DFT-r2SCAN run on orthorhombic Ba3 N1 Ra1 (Cmcm, No. 63) finished: average volume per atom = 54 Å³/atom
DFT-PBEsol run on tetragonal Ag1 O4 P1 Zn1 (I-4, No. 82) finished: average volume per atom = 13 Å³/atom; vs experiment: Ag1 O4 P1 Zn1 (P21/c): volume = 14.08 Å³/atom (296 K, diffraction)
optB86b-vdW run on rhombohedral Bi2 Ge1 Te4 (R-3m, No. 166) finished: average volume per atom = 32 Å³/atom; vs experiment: volume = 29.61 Å³/atom (diffraction)
DFT-PBEsol run on orthorhombic Hf1 Mo1 Ta1 (Imma, No. 74) finished: average volume per atom = 18 Å³/atom
DFT-r2SCAN run on tetragonal B1 K2 N2 Rb1 (I4/mmm, No. 139) finished: average volume per atom = 20 Å³/atom
DFT-PBEsol run on BaMo6S8 (R-3) finished: average volume per atom = 19 Å³/atom; vs experiment: volume = 19.54 Å³/atom (177 K, diffraction)
DFT-r2SCAN run on U2Ru3Ga (R-3m) finished: average volume per atom = 17 Å³/atom
optB86b-vdW run on Ta2TeSe (R3m) finished: average volume per atom = 23 Å³/atom
rev-vdW-DF2 run on hexagonal H1 S2 Ta1 (P63/mmc, No. 194) finished: average volume per atom = 15 Å³/atom
DFT-r2SCAN run on rhombohedral Au4 Tl3 (R-3m, No. 166) finished: average volume per atom = 23 Å³/atom
DFT-HSE06 run on rhombohedral Sb2 Sn1 Te4 (R-3m, No. 166) finished: average volume per atom = 33 Å³/atom; vs experiment: volume = 31.94 Å³/atom (diffraction)
r²SCAN+rVV10 run on triclinic Br2 Ni1 Se6 (P-1, No. 2) finished: average volume per atom = 26 Å³/atom
r²SCAN+rVV10 run on Li2HgGeTe4 (I-4) finished: average volume per atom = 31 Å³/atom
DFT-r2SCAN run on tetragonal B2 C1 Pt2 Y1 (I4/mmm, No. 139) finished: average volume per atom = 13 Å³/atom
DFT-r2SCAN run on TbNiAl4Ge2 (R-3m) finished: average volume per atom = 18 Å³/atom
r²SCAN+rVV10 run on tetragonal Ga1 H4 Li1 (I41/amd, No. 141) finished: average volume per atom = 10 Å³/atom
DFT-r2SCAN run on rhombohedral F1 O3 Te1 Tl3 (R3, No. 146) finished: average volume per atom = 22 Å³/atom
r²SCAN+rVV10 run on Cs2HgS2 (I4/mmm) finished: average volume per atom = 42 Å³/atom
DFT-r2SCAN run on gamma-MnO2 (C2/m) finished: average volume per atom = 10 Å³/atom; vs experiment: volume = 9.73 Å³/atom (diffraction)
DFT-r2SCAN run on tetragonal Mn1 Rb1 Sb1 (P4/nmm, No. 129) finished: average volume per atom = 32 Å³/atom; vs experiment: volume = 31.60 Å³/atom (diffraction)
DFT-r2SCAN run on monoclinic Al1 Na1 O5 W1 (Cc, No. 9) finished: average volume per atom = 12 Å³/atom
DFT-r2SCAN run on tetragonal O1 Y2 (I41/amd, No. 141) finished: average volume per atom = 20 Å³/atom
DFT-r2SCAN run on triclinic Cl7 Cu1 Se1 (P1, No. 1) finished: average volume per atom = 29 Å³/atom
r²SCANh run on cubic Ba2 In1 O6 Ta1 (Fm-3m, No. 225) finished: average volume per atom = 14 Å³/atom
optB88-vdW run on Na4HgBi2 (R-3m) finished: average volume per atom = 36 Å³/atom
r²SCAN+rVV10 run on Zn2NF (Pmc21) finished: average volume per atom = 13 Å³/atom
DFT-r2SCAN run on WMoB4 (P-6m2) finished: average volume per atom = 10 Å³/atom
DFT-r2SCAN run on orthorhombic Ba1 Li4 Zn1 (Cmcm, No. 63) finished: average volume per atom = 26 Å³/atom
DFT-r2SCAN run on rock-salt TbSe finished: average volume per atom = 24 Å³/atom; vs experiment: volume = 23.65 Å³/atom (diffraction)
r²SCAN+rVV10 run on Ca2Tl9N (P-3m1) finished: average volume per atom = 27 Å³/atom
DFT-HSE06 run on Cu2Ga2Se3S (Fmm2) finished: average volume per atom = 21 Å³/atom
DFT-PBEsol run on tetragonal H2 Rh1 Sr2 (I4/mmm, No. 139) finished: average volume per atom = 21 Å³/atom